Within PET-OMat-S (machine-learned potential), orthorhombic HfZr2SiO8 in Pmmm, #47 (external pressure of 7.5 GPa) is found to have a V/N of 11.4 Å³/atom.
Within PBE+D3(BJ), WReS4 in Pm is found to have a V/N of 17.7 Å³/atom.
monoclinic Rb12IClBr10 in C2/m, #12 (external pressure of 3 GPa) was studied in GGA-PBEsol, where its V/N equals 30.0 Å³/atom.
PtPdTe2S2 in Pm (-0.8% biaxial strain in the (001) plane) was studied in rev-vdW-DF2, where its V/N equals 20.5 Å³/atom.
Hf3Te4 in R-3m was studied in PBE+D3(BJ), where its V/N equals 26.8 Å³/atom.
NaCl-type BaO was studied in r2SCAN+D3(BJ), where its V/N equals 21.4 Å³/atom.
Within GFN1-xTB (tight binding), trigonal Ga5AlAs6 in P31m, #157 is found to have a V/N of 23.6 Å³/atom.
rhombohedral CaAg4PSb in R3m, #160 was studied in GGA-PBEsol, where its V/N equals 19.7 Å³/atom.
Within GGA-PBEsol, cubic KW2O4 in Fd-3m, #227 (external pressure of 3 GPa) is found to have a V/N of 13.6 Å³/atom.
trigonal Cd4Hg4Te7Se in P3m1, #156 (+1.6% (10-10) biaxial strain) was studied in SevenNet-l3i5 (machine-learned potential), where its V/N equals 36.5 Å³/atom.
monoclinic CuIn2Al3O8 in Cm, #8 (-1.5% (001) biaxial strain) was studied in LDA, where its V/N equals 10.6 Å³/atom.
orthorhombic SrTiO3 in Imma, #74 was studied in PET-MAD-S 1.6 (machine-learned potential), where its V/N equals 11.9 Å³/atom. Experiment gives SrTiO3 (Pm-3m) a volume of 11.91 Å³/atom (diffraction).
Within GFN1-xTB (tight binding), wurtzite InN in P63mc (+2% biaxial strain in the (10-10) plane) is found to have a V/N of 17.8 Å³/atom. Experimentally, unstrained InN (P63mc) has a volume of 15.39 Å³/atom (diffraction).
hexagonal La5Pb3 in P6_3/mcm, #193 was studied in PET-OMAD-S (machine-learned potential) (remark: doubtful: it relaxed to a cell whose proportions differ from the given one's by over 8%), where its V/N equals 33.2 Å³/atom.
purple plague (AuAl2) in Fm-3m (-1.5% uniaxial strain along [001]) was studied in GGA-PBEsol, where its V/N equals 17.9 Å³/atom. Experiment gives unstrained AuAl2 (Fm-3m) a volume of 18.00 Å³/atom (diffraction).
monoclinic Mg2Sn2GeO8 in C2/m, #12 was studied in rigid-ion Morse (force field), where its V/N equals 11.8 Å³/atom.